At the PBEsol level, monoclinic AlInSc$_2$N$_4$ (P2/m, #10) shows a theoretical direct band gap of 1.465 eV.
According to DD-r2SCANH, ZrSn3S4Se4 (P3m1) has a theoretical direct band gap of 1.226 eV.
At the LC-ωPBE level, rhombohedral CuAg$_3$S$_2$ (R$\bar{3}$m, #166) shows a theoretical direct band gap of 7.181 eV. Measurements on CuAg3S2 (I41/amd) find an optical gap of 1.05 eV (at room temperature, by diffuse reflectance, on a powder).
According to r2SCAN, rhombohedral AuSr$_2$O$_2$Br (R$\bar{3}$m, #166) (cell parameters taken from Ba$_2$AuO$_2$Br) has a theoretical direct band gap of 2.809 eV.
At the PBEsol level, Cd2Zn3Se3TeS (Cm) shows a theoretical direct band gap of 0.475 eV.
At the HSE06 level, rhombohedral HgGeF$_6$ (R$\bar{3}$, #148) shows a theoretical direct band gap of 4.883 eV.
According to HSE06, rhombohedral V$_2$Ba$_3$O$_8$ (R$\bar{3}$m, #166) (uniaxially strained by -1.5% along [1$\bar{1}$00]) has a theoretical direct band gap of 5.561 eV. When unstrained V2Ba3O8 (R-3m) is measured, the band gap is 3.8 eV (powder, diffuse reflectance).
According to HSEsol, SeS (P1) has a theoretical direct band gap of 2.963 eV.
At the HSE06 level, tetragonal ZnMgO$_2$ (P$\bar{4}$m2, #115) (uniaxially strained by +1% along [001]) shows a theoretical direct band gap of 3.667 eV. Measurements on ZnMgO2 (alloy, P63mc) find a band gap of 4.5 eV (film).
According to revPBE0, K2NaInF6 (I4/m) (on the lattice of Rb2NaInF6) has a theoretical direct band gap of 8.295 eV.
According to WC, monoclinic LaRb$_3$Br$_6$ (C2/m, #12) has a theoretical direct band gap of 4.088 eV.
At the MVS level, monoclinic ZnBe$_3$SeTe$_3$ (Pm, #6) shows a theoretical direct band gap of 2.414 eV.
At the LDA level, chalcopyrite BeGeN$_2$ (+2.4% biaxial (001) strain at constant perpendicular cell length) shows a theoretical direct band gap of 3.064 eV. Experiment gives unstrained BeGeN2 (Pmc21) a band gap of 4.9 eV (powder, diffuse reflectance).
At the PBE0@PBE level, rhombohedral Li$_4$NCl (R$\bar{3}$m, #166) (-0.5% biaxial strain parallel to (0001)) shows a theoretical direct band gap of 3.822 eV.
According to TM, rhombohedral RhLiSe$_2$ (R$\bar{3}$m, #166) has a theoretical direct band gap of 0.899 eV.
At the PBEsol level, α-cristobalite GeO2 (P41212) (-1.5% biaxial strain in the (100) plane) shows a theoretical direct band gap of 3.366 eV. In experiments on unstrained GeO2 (rutile, P42/mnm), the band gap is 4.68 eV (10 K, optical absorption).